Calculated properties

r²SCAN+U+rVV10 run on monoclinic Ni2Pd3Cl10 in C2/m finished: largest site-resolved magnetic moment = 1.67 Bohr magnetons, saturation magnetization = 0.00 T, energy gain of the FM state over the most stable alternative spin configuration = -6 meV per magnetic atom
r2SCAN meta-GGA run on orthorhombic CaAg2GeS4 in I222 finished: formation energy per atom = -0.82 eV per atom
r²SCAN+U run on tetragonal CeMgF6 in P42/m finished: formation energy per atom = -3.90 eV per atom
r²SCAN+rVV10 run on TlSbSe2 in P-1 finished: theoretical E_g (direct) = 1.09 eV; vs measured: TlSbSe2 (monoclinic, P21): band gap = 0.82 eV (single crystal)
r²SCAN+U run on rhombohedral FeB2O4 in R-3 finished: elastic shear modulus = 90 GPa, modulus of elasticity = 238 GPa
HSE06 hybrid DFT run on cubic Cs2SeBr6 (cesium hexabromoselenate) in Fm-3m finished: theoretical E_g (direct) = 2.69 eV
HSEsol run on monoclinic Li2AuAs in C2/c finished: atomic volume = 18.5 Å^3/atom
r2SCAN meta-GGA run on boron carbide (B13C2) finished: formation energy per atom = 1.13 eV per atom
r2SCAN meta-GGA run on triclinic K2GdCuMo2O10 in P-1 (remark: the magnetic order is undecided) finished: largest site-resolved magnetic moment = 6.87 Bohr magnetons, saturation magnetization = 0.00 T, energy gain of the FM state over the most stable alternative spin configuration = 0.0 meV per magnetic atom
DFT (PBE) run on tetragonal KCo2Se2 in I4/mmm finished: magnetization M = 0.42 μ_B/atom
HSE06 hybrid DFT run on monoclinic ordered BeBr0.5Cl1.5 in P21 finished: theoretical E_g (direct) = 7.28 eV, ρ_calc = 2.10 g/cm^3, signed distance to the hull of all other phases (positive above) = 13 meV atom⁻¹
DFT (PBE) run on tetragonal Rh2VSi in I4/mmm finished: formation energy per atom = -0.61 eV per atom
r²SCAN+rVV10 run on triclinic Zn2Be4V3N9 in P1 finished: formation energy per atom = -0.94 eV per atom
r²SCAN+U run on tetragonal SrLaCoO4 in P4/nmm finished: theoretical electronic band gap = 1.52 eV
r²SCAN+rVV10 run on rhombohedral Rb3I2 in R-3m finished: magnetization M = 0.00 μ_B/atom
r2SCAN meta-GGA run on trigonal FeRh5 in P-3m1 finished: magnetization M = 0.58 μ_B/atom
r²SCAN+rVV10 run on monoclinic NaMn2AlO6 in C2/m finished: bulk modulus K = 90 GPa
r²SCAN+U run on MnO2 in R-3m (remark: the magnetic order is undecided) finished: largest site-resolved magnetic moment = 2.71 Bohr magnetons, energy gain of the FM state over the most stable alternative spin configuration = 0.0 meV per magnetic atom; vs measured: MnO2 (P42/mnm): ordered moment = 2.34 μB (for Mn)
r2SCAN meta-GGA run on hexagonal Ba3OsN3 in P63/m finished: ρ_calc = 6.58 g/cm^3, cohesive energy of the solid = 4.79 eV per atom
DFT (PBE) run on rhombohedral MgZr2H6 in R-3m finished: atomic volume = 9.1 Å^3/atom
DFT (PBE) run on triclinic Li5Al2Cr3O10 in P-1 finished: atomic volume = 8.6 Å^3/atom
r2SCAN meta-GGA run on monoclinic Cs4PbSn3 in Cc finished: magnetization M = 0.00 μ_B/atom
r2SCAN meta-GGA run on monoclinic Ba2CuO2(OH)2 in P21/m finished: formation energy per atom = -1.87 eV per atom
HSE06 hybrid DFT run on tetragonal Zn2SiSe4 in I-42m finished: theoretical E_g (direct) = 3.21 eV, ρ_calc = 4.62 g/cm^3, signed distance to the hull of all other phases (positive above) = 22 meV atom⁻¹
r²SCAN+rVV10 run on orthorhombic CaTaO2N (calcium tantalum oxynitride) in Pna21 finished: formation energy per atom = -2.73 eV per atom
r²SCAN+rVV10 run on tetragonal V2FeBeAs2 in P-4m2 finished: ρ_calc = 6.79 g/cm^3, signed distance to the hull of all other phases (positive above) = 209 meV atom⁻¹, cohesive energy of the solid = 4.43 eV per atom, DOS at E_F = 0.60 per eV per atom
r²SCAN+rVV10 run on orthorhombic KCuZrSe3 in Cmcm finished: formation energy per atom = -1.32 eV per atom
r²SCAN+rVV10 run on trigonal LiMnGeF7 in P-3 finished: largest site-resolved magnetic moment = 4.25 Bohr magnetons, saturation magnetization = 0.00 T, energy gain of the FM state over the most stable alternative spin configuration = -40 meV per magnetic atom
rev-vdW-DF2 run on tetragonal BeSiO2F2 in P-421m finished: theoretical electronic band gap = 5.97 eV
HSE06 hybrid DFT run on fluorite osmium dioxide finished: theoretical electronic band gap = 2.80 eV
r2SCAN meta-GGA run on Li10Ti3Si2O15 in Cmc21 finished: atomic volume = 10.5 Å^3/atom
r2SCAN meta-GGA run on Cs2AgH3 in C2/m finished: formation energy per atom = -0.18 eV per atom